{"compound": "SnVSe4", "system": "sheet", "method": "PBE", "remark": "doubtful", "magnetic moment [μB/atom]": 0.1}
{"compound": "RhTbSi3", "space_group": "I4mm", "method": "PBE", "magnetic moment [μB/atom]": 1.2}
{"compound": "CrMo3N4", "space_group": "C2/m", "system": "10 GPa", "method": "HSEsol", "magnetic moment [μB/atom]": 0.0}
{"compound": "FePd", "space_group": "Pm-3m", "system": "at 1.5 GPa", "experiment": "Fe0.5Pd0.5 (alloy, Fm-3m) at ambient pressure: saturation moment per atom = 1.586 μB", "method": "PBEsol", "remark": "not the ground state", "magnetic moment [μB/atom]": 1.7}
{"compound": "FeHfSr2O6", "space_group": "Fm-3m", "system": "+0.8% equibiaxial strain in (001)", "method": "r2SCAN", "remark": "doubtful", "magnetic moment [μB/atom]": 0.3}
{"compound": "VTi2HfO8", "space_group": "Cm", "system": "-3% equibiaxial strain in (001)", "method": "PBE", "magnetic moment [μB/atom]": 0.1}
{"compound": "BiMnMg", "space_group": "F-43m", "method": "PW91", "magnetic moment [μB/atom]": 1.2}
{"compound": "PdCoFe2", "space_group": "Pmmm", "method": "LDA", "magnetic moment [μB/atom]": 1.8}
{"compound": "La2NiMnS6", "space_group": "Fm-3m", "method": "PBEsol", "magnetic moment [μB/atom]": 0.3}
{"compound": "TiCrCN", "space_group": "P4/mmm", "system": "-3% strain along [100], no Poisson relaxation", "method": "LDA", "remark": "not the ground state; doubtful", "magnetic moment [μB/atom]": 0.2}
{"compound": "ferrous chloride", "system": "sheet, with the lattice vectors of FeBr2", "method": "PBEsol", "magnetic moment [μB/atom]": 1.3}
{"compound": "CoNiCu", "space_group": "Imm2", "system": "+3% biaxial strain in the (100) plane", "method": "WC", "magnetic moment [μB/atom]": 0.8}
{"compound": "Al2FeLa3O9", "space_group": "P4/mmm", "method": "LDA", "magnetic moment [μB/atom]": 0.2}
{"compound": "Ni2PtMn", "space_group": "Pmm2", "system": "+2% equibiaxial strain in (001)", "method": "PBEsol", "magnetic moment [μB/atom]": 1.3}
{"compound": "Ni5PtFeMn", "space_group": "P4/mmm", "system": "-1% equibiaxial strain in (100)", "method": "PBEsol", "magnetic moment [μB/atom]": 1.2}
{"compound": "cubic SrVO3", "space_group": "Pm-3m", "system": "spins ferromagnetic", "method": "RPBE", "remark": "doubtful", "magnetic moment [μB/atom]": 0.1}
{"compound": "CrLi3S4", "space_group": "P-43m", "method": "LDA", "magnetic moment [μB/atom]": 0.1}
{"compound": "CoCdO2", "space_group": "R-3m", "system": "on the lattice of CoNiO2", "method": "RPBE", "magnetic moment [μB/atom]": 0.8}
{"compound": "Ag2MnSiO4", "space_group": "P-3m1", "system": "+4.5% biaxial strain in the (0001) plane", "method": "PBE+U", "magnetic moment [μB/atom]": 0.4}
{"compound": "NiMgO2", "space_group": "R-3m", "method": "PBEsol", "magnetic moment [μB/atom]": 0.0}
{"compound": "hexagonal perovskite barium vanadium sulfide", "method": "vdW-DF-cx", "magnetic moment [μB/atom]": 0.1}
{"compound": "Bi2MnCa", "space_group": "I-4m2", "system": "[100] axis strained uniaxially by +3%", "method": "PBEsol", "magnetic moment [μB/atom]": 0.0}
{"compound": "PdIrFe2", "space_group": "P4/mmm", "method": "PBE", "remark": "not the ground state", "magnetic moment [μB/atom]": 1.5}
{"compound": "SnMn6GeC2", "space_group": "P4/mmm", "system": "+3% strain along [001], no Poisson relaxation", "experiment": "unstrained MnSn0.166667Ge0.166667C0.333333 (alloy, Pm-3m): saturation moment per atom = 0.144 μB (1.8 K, isothermal magnetization M(H))", "method": "PBE", "magnetic moment [μB/atom]": 0.8}
{"compound": "Ni3CoB2", "space_group": "Fmm2", "system": "[001] axis strained uniaxially by -3%", "method": "PBE", "magnetic moment [μB/atom]": 0.1}
{"compound": "ZrNiCe2O6", "space_group": "Fm-3m", "method": "PBE", "remark": "doubtful", "magnetic moment [μB/atom]": 0.2}
{"compound": "MnAu", "space_group": "Pm-3m", "method": "WC", "remark": "not the ground state", "magnetic moment [μB/atom]": 2.1}
{"compound": "cobalt ferrite", "space_group": "Fd-3m", "system": "+1% equibiaxial strain in (001)", "experiment": "unstrained CoFe2O4 (inverse spinel, Fd-3m): saturation moment per atom = 0.529 μB (extrapolated to 0 K)", "method": "LAK", "magnetic moment [μB/atom]": 1.9}
{"compound": "MnRuCo2Pt2Ni2", "space_group": "P4/mmm", "method": "PBEsol", "magnetic moment [μB/atom]": 1.1}
{"compound": "Cr4OS3Cl4", "space_group": "Pmm2", "method": "PBE", "magnetic moment [μB/atom]": 1.0}
{"compound": "NiPd", "space_group": "P-3m1", "method": "PBEsol", "magnetic moment [μB/atom]": 0.5}
{"compound": "CoIr", "space_group": "R-3m", "system": "+1.6% strain along [11-20], no Poisson relaxation", "method": "AM05", "remark": "not the ground state", "magnetic moment [μB/atom]": 0.8}